Calculated properties

Calculations on defect chalcopyrite mercury indium selenide with MS2 yield a computed smallest direct band-gap energy E_g,dir of 0.87 eV. As measured, HgIn2Se4 (I-4) has a band gap of 1.58 eV (experimental column of Table 2). Calculations on ReB4 (rhenium tetraboride) (P6_3/mmc) with vdW-DF3-opt2 yield a cell parameter a of 2.926 Å and a c-axis lattice parameter of 10.819 Å. Experiment gives it a = 2.93, c = 10.815 Å (hexagonal, puckered boron layers linked by B2 dumbbells, 300 K, synchrotron powder XRD). With r²SCAN+rVV10, we obtain for KCu4AsS4 (P21) a cell parameter a of 6.449 Å, a cell length b of 6.333 Å, a c-axis lattice parameter of 9.495 Å and a ∠(a, c) of 102.55 deg. Calculations on LaVI5O16 (P21/c) with HSE06+D3 yield a V spin moment of 0.71 μB. Calculations on L12 Pd3La with revTPSS yield an E_form of -0.75 eV per atom. With vdW-DF-cx, we obtain for B1 lutetium mononitride a computed band gap E_g of 0.00 eV. When it is measured, the band gap is 1.55 eV (rock-salt). With rev-vdW-DF2, we obtain for ordered Ba0.5Sr0.5TiO3 (Fm-3m) a cell parameter a of 7.912 Å. Calculations on monazite-type strontium chromate(VI) with DFT-r2SCAN yield a computed smallest direct band-gap energy E_g,dir of 3.15 eV. With revPBE+D3, we obtain for delta-caesium lead iodide a cell volume per atom of 44.9 Å^3/atom. As measured, it has a volume of 44.51 Å³/atom (295 K, diffraction). With DFT-PBE, we obtain for the Hf-Au compound HfAu2 (I4/mmm) a cell parameter a of 3.576 Å and a c-axis lattice parameter of 8.780 Å. In the lab, it shows a = 3.527, c = 8.663 Å (MoSi2 type). With optB88-vdW, we obtain for BiCsGeS4 (P2_1/c) a cell volume per atom of 28.7 Å^3/atom. Experimentally, BiCsGeS4 (P21/c) has a volume of 28.72 Å³/atom (153 K, diffraction). With SCAN, we obtain for monoclinic chromium monosulfide a Cr spin moment of 3.29 μB. Experiment gives it an ordered moment of 3.4 μB (monoclinic, for Cr, neutron diffraction). Calculations on K2Mg(CO3)2 (dipotassium magnesium dicarbonate) (R-3m) with PBE0 yield an isotropic modulus of rigidity of 28.6 GPa, an E (polycrystalline average) of 73.2 GPa, a Poisson's ratio (polycrystalline average) of 0.279, a stiffness matrix element C11 of 162 GPa, a stiffness matrix element C12 of 51.8 GPa and a stiffness matrix element C13 of 23.7 GPa. Calculations on bowieite (rhodium sesquisulfide) with MS2 yield an E_form of -0.59 eV per atom. Experimentally, Rh2S3 (Pbcn) has a formation enthalpy of -243 kJ/mol, or -0.504 eV/atom (orthorhombic, 298 K). With revPBE, we obtain for RbFeMo2O8 (P-3m1) a cell parameter a of 5.794 Å and a c-axis lattice parameter of 8.322 Å. In the lab, it shows a = 5.69, c = 7.48 Å. Calculations on P-phase sodium niobium oxide (Pbcm) (based on the r2SCAN crystal structure) with G0W0@HSE06 yield a computed smallest direct band-gap energy E_g,dir of 4.56 eV. In the lab, NaNbO3 (Pbcm) shows a smallest direct gap of 4.45 eV (295 K, spectroscopic ellipsometry). With BLYP, we obtain for TlHgCl3 (Pnma) (remark: it relaxed far from the starting structure) a computed band gap E_g of 2.70 eV. Experimentally, TlHgCl3 (Pnma) has a band gap of 2.74 eV (single crystal, 292 K, optical absorption edge). With optB88-vdW, we obtain for tetragonal strontium dicarbide a cell volume per atom of 18.9 Å^3/atom. When it is measured, the volume is 19.09 Å³/atom (diffraction). With rVV10, we obtain for InBa3S4Cl (I4/mcm) a computed band gap E_g of 2.71 eV. With DFT-r2SCAN, we obtain for NaYbP2S6 (P-1) a cell volume per atom of 22.6 Å^3/atom. With rev-vdW-DF2, we obtain for CsCl-type ammonium chloride (P-43m) a computed smallest direct band-gap energy E_g,dir of 5.04 eV. Calculations on skutterudite Ru4CeP12 (based on the r2SCAN crystal structure) with DFT-HSE06 yield a computed smallest direct band-gap energy E_g,dir of 0.37 eV. When it is measured, the band gap is 0.08 eV (filled skutterudite, NMR). With RPBE, we obtain for Cu3SbSe4 (I-42m) a bulk modulus B of 50 GPa. Calculations on L12 Pt3Fe with r²SCAN+D3 yield a Fe spin moment of 3.59 μB and a Pt spin moment of 0.16 μB. When it is measured, the ordered moment is 3.3 μB (Cu3Au type, for Fe, atomically ordered, neutron diffraction). With vdW-DF2, we obtain for tenorite (copper(II) oxide) an E_form of -0.85 eV per atom. As measured, it has a formation enthalpy of -37.1 kcal/mol, or -0.804 eV/atom (298 K). Calculations on Na2WO4 (disodium tungstate) (Fd-3m) with vdW-DF-cx yield a cell parameter a of 9.165 Å. When it is measured, a = 9.122 Å (cubic spinel, ceramic, 300 K, powder XRD). Calculations on the cesium mercury sulfide Cs2Hg3S4 (Ibam) with vdW-DF2 yield a cell parameter a of 6.555 Å, a cell length b of 12.348 Å and a c-axis lattice parameter of 14.791 Å. Experiment gives Cs2Hg3S4 (Ibam) a = 6.278, b = 11.601, c = 14.431 Å (293 K, diffraction, on the paper's own axes). With PBE0, we obtain for wurtzite ZnS (P63mc) (on the r2SCAN structure) a computed smallest direct band-gap energy E_g,dir of 4.11 eV. Measurements on it find a band gap of 3.91 eV (2H, 2 K, gap at Gamma). With optB86b-vdW, we obtain for the Ni-Sn compound Ni3Sn4 (C2/m) a bulk modulus B of 106 GPa. With OFR2, we obtain for rock-salt chromium mononitride (remark: in the listed cell's axes, as a mean over any domains of the calculated Pmmn structure) a stiffness matrix element C11 of 610 GPa, a stiffness matrix element C12 of 102 GPa, a stiffness matrix element C13 of 102 GPa, a stiffness matrix element C33 of 610 GPa, a stiffness matrix element C44 of 141 GPa and a stiffness matrix element C66 of 141 GPa. Measurements on CrN (Fm-3m) find a C11 of 540 GPa (film, X-ray diffraction strain analysis of a polycrystalline coating). Calculations on K2SO4 (sulfate of potash) (Pnma) with r²SCAN+rVV10 yield a top Γ-point phonon frequency ν_max with the long-range dipole-dipole (LO-TO) correction of 1190 cm^-1. Calculations on CsYTe3O8 (R-3) with DFT-PBE yield a cell parameter a of 7.461 Å and a c-axis lattice parameter of 29.571 Å. In the lab, it shows a = 7.377, c = 28.933 Å (298 K, diffraction).